Calculations on As2 C2 Hf3 (space group R-3m) with DFT (r2SCAN) yield a volume of 15 Å³/atom.
With DFT (LDA), we obtain for As4 Au10 P8 Pd1 Tl6 Zn1 (space group Pm) a volume of 21 Å³/atom.
Calculations on Al5 Ga1 S2 Se10 Zn3 (space group C2) with r2SCAN+rVV10 yield a volume of 23 Å³/atom.
With DFT (r2SCAN), we obtain for Al8 Sb2 Te9 (space group P2_1) a volume of 32 Å³/atom.
Calculations on Be1 Mg2 Te4 Zn1 (space group Pmn2_1) with r2SCAN+rVV10 yield a volume of 29 Å³/atom.
With DFT (PBEsol), we obtain for Si3 Y5 (space group I4/mcm) a volume of 23 Å³/atom.
Calculations on Ba1 Mo3 N6 (space group P-62m) with DFT (r2SCAN) yield a volume of 15 Å³/atom.
With DFT (r2SCAN), we obtain for F2 O1 Sr2 (space group P-3m1) a volume of 17 Å³/atom.
Calculations on Ba3 Fe2 O9 Ti1 (space group P6_3mc) with hybrid DFT (HSE06) yield a volume of 13 Å³/atom.
With DFT (r2SCAN), we obtain for In8 Mg8 Ni7 Rh8 Ru1 (space group I-4m2) a volume of 15 Å³/atom.
With DFT (r2SCAN), we obtain for Al1 Re1 Si3 W1 (space group Amm2) a volume of 13 Å³/atom.
With DFT (r2SCAN), we obtain for Sc5Ti4N7 (space group C2/m) a volume of 12 Å³/atom.
Calculations on LuAsO3 (space group Pnma) with hybrid DFT (HSE06) yield a volume of 13 Å³/atom.
Calculations on Li1 O3 Ru1 (space group C2/m) with DFT (r2SCAN) yield a volume of 11 Å³/atom.
With DFT (PBEsol), we obtain for Ca4Sb5 (space group I4/mmm) a volume of 29 Å³/atom.
Calculations on Li3IrPd4Cd4In4 (space group Fm-3m) with r2SCAN+rVV10 yield a volume of 17 Å³/atom.
With DFT (r2SCAN), we obtain for Cs1 La6 O40 Ta11 W1 (space group P-1) a volume of 17 Å³/atom.
Calculations on Cu1 Nb1 O1 Rb2 Te3 (space group P2_1/c) with DFT (r2SCAN) yield a volume of 34 Å³/atom.
With r2SCAN+rVV10, we obtain for Al1 Cd1 Sb1 Se1 (space group R3m) a volume of 29 Å³/atom.
Calculations on NbC (space group P-6m2) with DFT (r2SCAN) yield a volume of 12 Å³/atom. In experiments on NbC (Fm-3m), the volume is 11.16 Å³/atom (diffraction).
Calculations on Ca6 O8 Sn1 (space group P6_3/mmc) with hybrid DFT (HSE06) yield a volume of 14 Å³/atom.
Calculations on KSc(C2O4)2·4H2O (space group I41/a) with DFT (r2SCAN) yield a volume of 10 Å³/atom.
With DFT (r2SCAN), we obtain for pyrochlore Lu2Mn2O7 a volume of 11 Å³/atom.
Calculations on As16 Ba7 Cu1 Fe8 O44 (space group P1) with r2SCAN+U yield a volume of 16 Å³/atom.
With DFT (r2SCAN), we obtain for Bi11 Ca1 Cu12 Gd1 S36 Sr11 (space group Pm) a volume of 22 Å³/atom.
With r2SCAN+U+rVV10, we obtain for ecandrewsite (ZnTiO3) a volume of 10 Å³/atom.
Calculations on Ca36 H1 N11 Te18 (space group C2) with DFT (r2SCAN) yield a volume of 25 Å³/atom.
With r2SCAN+D4, we obtain for ordered W0.75Mo0.25S2 (space group P-6m2) a volume of 18 Å³/atom.
Calculations on Cu2BeSiO4 (space group I-42m) with r2SCAN+rVV10 yield a volume of 9 Å³/atom.
With DFT (r2SCAN), we obtain for B1 Ca2 H1 N2 (space group Pnma) a volume of 14 Å³/atom. Measurements on it find a volume of 14.04 Å³/atom (diffraction).
With DFT (r2SCAN), we obtain for Co6 Pt2 Si1 (space group Cmcm) a volume of 12 Å³/atom.
With DFT (r2SCAN), we obtain for Al3 Cu1 La4 O12 (space group R-3c) a volume of 11 Å³/atom.